Simulation summary

crystal  space group  case  functional  cell volume per atom [Å³/atom]  experiment
C₇H₅NO₅  #2  (001) biaxial strain, ε = -0.75%  r2SCAN+D3(BJ)  10  unstrained C7H5NO5 (P-1): volume = 9.91 Å³/atom (120 K, diffraction)
Ca₃CdS₃Se₃Zn₂  #8  -  HSE06 hybrid DFT  27  -